First-principles data

1. zinc-blende hafnium(IV) carbide [F-43m]: rSCAN cell volume per atom 16 Å3/atom
2. HfZrSi2O8 [I-4m2], +3% isotropic strain within the (001) plane: PBEsol cell volume per atom 11 Å3/atom
3. LaPd2P2 [I4/mmm]: PET-OMat-S (machine-learned potential) cell volume per atom 18 Å3/atom
4. CsAuAgCl3 [Ama2], +2.4% isotropic strain within the (001) plane: PBE cell volume per atom 36 Å3/atom
5. WSSe [R3m]: LDA cell volume per atom 18 Å3/atom
6. NbW3Si8 [Cmmm], under uniaxial strain of +1% in the [010] direction: PBEsol cell volume per atom 14 Å3/atom
7. C15 HfV2 [Fd-3m]: r2SCAN cell volume per atom 16 Å3/atom [expt.: volume 16.80 Å³/atom (diffraction)]
8. LiBSe2 [Cm], at 5 GPa: AM05 cell volume per atom 17 Å3/atom
9. D022-TiGa3 [I4/mmm]: PBE cell volume per atom 16 Å3/atom [expt.: volume 15.75 Å³/atom (diffraction)]
10. TaNb2C3 [Amm2]: PET-OMat-S (machine-learned potential) cell volume per atom 12 Å3/atom
11. Ga2AlAs3 [Imm2], +0.8% isotropic strain within the (001) plane: PET-OMat-S (machine-learned potential) cell volume per atom 24 Å3/atom
12. bcc elemental tantalum, at a pressure of 20 GPa: PBE cell volume per atom 17 Å3/atom [expt.: Ta (Im-3m) at ambient pressure: volume 18.01 Å³/atom (diffraction)]
13. Pt6GeAl [P4/mmm], at a pressure of 1.5 GPa: PBEsol cell volume per atom 15 Å3/atom
14. La2MnTiO6 [Fm-3m]: CHGNet 0.3.0 (machine-learned potential) cell volume per atom 13 Å3/atom
15. WMoSe4 [P-6m2], +1% biaxial strain in the (0001) plane: GFN1-xTB (tight binding) cell volume per atom 20 Å3/atom
16. HfPtSe2Te2 [P2/m]: PBEsol cell volume per atom 24 Å3/atom
17. Sr2PH [P4/mmm]: PBEsol cell volume per atom 24 Å3/atom
18. RbOH [Cmcm], -2% biaxial strain in the (001) plane: PBE cell volume per atom 18 Å3/atom
19. lead zirconate titanate 50/50 [Pmm2], +1.5% isotropic strain within the (010) plane: LDA cell volume per atom 13 Å3/atom
20. GeSi2 [I-4m2], under uniaxial strain of -1% in the [001] direction: PBE cell volume per atom 21 Å3/atom
21. InGaO3 [R32]: LDA cell volume per atom 11 Å3/atom [expt.: InGaO3 (P63/mmc): volume 11.42 Å³/atom (diffraction)]
22. wurtzite indium monophosphide, at a pressure of 1 GPa: Vashishta (force field) cell volume per atom 25 Å3/atom [expt.: InP (F-43m) at ambient pressure: volume 25.03 Å³/atom (diffraction)]
23. Gd2SmRh9 [R-3m]: PBE+U cell volume per atom 18 Å3/atom
24. ordered WSe0.5Te1.5 [P3m1]: rev-vdW-DF2 cell volume per atom 24 Å3/atom
25. NiPd [P-6m2]: r2SCAN cell volume per atom 13 Å3/atom
26. Mo2O3S3 [Cmm2]: PBE+D3(BJ) cell volume per atom 22 Å3/atom
27. Y4Sb2Te3 [P-43m]: PBE cell volume per atom 41 Å3/atom
28. L12 Co3Pt, at a pressure of 10 GPa: PBEsol cell volume per atom 11 Å3/atom
29. platinum dibismuthide [P-3m1], C2/m before relaxation: PBE cell volume per atom 29 Å3/atom [expt.: PtBi2 (Pa-3): volume 25.09 Å³/atom (diffraction)]
30. B2 HfRu [Pm-3m]: PBEsol cell volume per atom 16 Å3/atom [expt.: volume 16.77 Å³/atom (diffraction)]
31. ordered ZnS0.5Se0.5 [P-4m2]: PET-OMat-S (machine-learned potential) cell volume per atom 22 Å3/atom
32. Fe2CoNiB4 [Pm], +1% isotropic strain within the (001) plane: PET-OMat-S (machine-learned potential) cell volume per atom 8 Å3/atom